First-principles data

GGA-PBE predicts that Sn substituting for Bi in Li6SbBi (space group R-3m) (under -0.5% of biaxial strain in the (0001) plane ({111} on the underlying cubic axes), 1 in 4) (remark: doubtful: it includes the strain energy of another functional's geometry) has a substitution energy of 0.69 eV.

GGA-PBE gives the (010) face of ScNbSi2 (space group Pmc2_1) (15.6 Å slab) a density of states within about 0.2 eV of the Fermi energy of 0.560 states/eV per atom.

optB88-vdW predicts that the (10-10) surface of wurtzite GaN (space group P63mc) (8.4 Å film) (remark: doubtful: it includes the strain energy of another functional's geometry) has a surface formation energy of 1.83 J/m^2.

GGA-PBE gives orthorhombic tridymite (silicon(IV) oxide) (space group C222_1) a lattice parameter a of 5.033 Å, a b of 8.908 Å, a lattice parameter c of 8.409 Å, a mass per unit volume of 2.117 g/cm^3, a mean nearest-neighbor separation of 1.631 Å and a shortest interatomic distance of 1.625 Å. As measured, it has a = 5.034, b = 8.755, c = 8.212 Å (diffraction, on the paper's own axes) and a density of 2.26 g/cm³ (α-tridymite, natural mineral).

GGA-PBEsol predicts that Sn substituting for Al (site 3 of 4) in Ga3Al4As4Sb3 (space group Cm) (1 in 12) (remark: doubtful) has a net spin magnetic moment per cell of 0.249 μB and a largest single-site spin moment (m_max) of 0.039 μB.

PET-OMat-S (machine-learned potential) gives HfPt2Se5Te (space group Cm) (remark: doubtful: it relaxed to a cell whose proportions differ from the given one's by over 8%) a volume per atom of 26.9 A^3/atom.

GGA-PBE predicts that Cu at the Pb position in ScPb2TaO6 (space group Amm2) (1 of 8 replaced) has a net spin magnetic moment per cell of 1 μB and a largest single-site spin moment (m_max) of 0.615 μB.

PET-OMat-S (machine-learned potential) gives Ge substituting for Al (site 2 of 3) in In2Ga3Al3N8 (space group Pm) (1 in 6) a substitution energy of 2.98 eV.

GGA-PBE predicts that TiNbC2 (space group R-3m) has a lattice parameter a of 3.124 Å and a lattice parameter c of 15.26 Å.

GGA-PBEsol predicts that ordered Sc3Ga0.5Al0.5C (space group P4/mmm) has a lattice parameter a of 4.453 Å and a lattice parameter c of 8.908 Å.

GGA-PBEsol predicts that a neutral vacancy on the Si sublattice (next to 2 Co, 2 Ni and 6 Si) in CoNi3Si8 (space group Cmmm) (24-site supercell, all Δμ = 0 relative to the elemental phases) (remark: doubtful: it includes the strain energy of another functional's geometry) has a ΔEf of 2.02 eV.

PW91 gives Ni substituting for Cr in Sr3CrN3 (space group P63/m) (1 in 4) (remark: doubtful: it includes the strain energy of another functional's geometry) a substitution energy of 2.57 eV.

GGA-PBEsol predicts that ZrSiC2 (space group P3m1) has a formation enthalpy of -0.04 eV/atom.

GGA-PBE gives O at the N position (next to 3 Hf and 3 Zr) in Hf2Zr2N3 (space group R3m) (1 in every 12, with -0.8% equibiaxial strain parallel to (0001) in the ordered crystal's frame) a substitution energy of -1.50 eV.

PBEsol+D3 gives the (110) surface of Sn2F3I (space group Cmcm) (12.2 Å film) an E_vac − E_CBM of 2.69 eV.

MACE-MPA-0 (machine-learned potential) predicts that Br at the Te position (site 2 of 2) in mitrofanovite Pt3Te4 (space group R-3m) (1 of 16 replaced) (remark: doubtful: it includes the strain energy of another functional's geometry) has a substitution energy of 0.35 eV.

r²SCAN gives the (001) face of rutile-type molybdenum(IV) oxide (4.0 Å slab) a work function φ of 3.21 eV. Experiment gives MoO2 (P21/c) a work function of 5.9 eV (photoemission spectroscopy).

LDA gives an ultrathin sheet of Bi2Sb2As3Br3 (space group Cm) (1 ML) (remark: doubtful) an E_vac − E_CBM of 5.43 eV.

PBE+D3(BJ) gives a neutral Sb vacancy in Sb2Te3 (space group R-3m) (under -1% of biaxial strain in the (0001) plane, 35-atom cell) a mean radial shift ⟨Δr⟩ of the defect's first neighbours (negative if inward) of -0.103 Å and a largest displacement magnitude among host-lattice atoms of 0.153 Å.

rVV10 predicts that TiWCP (space group R3m) has a computed energy gap of 0.00 eV.

GGA-PBEsol gives neutral interstitial N in Cu3Au5 (space group I4/mmm) (simulation box of 32 atoms) a largest displacement magnitude among host-lattice atoms of 0.343 Å.

GLLB-SC gives BiInI2Br4 (space group P1) a computed direct gap Eg,dir of 3.362 eV.

GGA-PBE gives Ca6N2AsP (space group Pmn21) a volume per atom of 21.5 A^3/atom.

GGA-PBEsol predicts that the (10-10) face of Ti2AlC MAX phase (10.6 Å slab) (remark: doubtful: it includes the strain energy of another functional's geometry) has a surface formation energy of 2.96 J/m^2.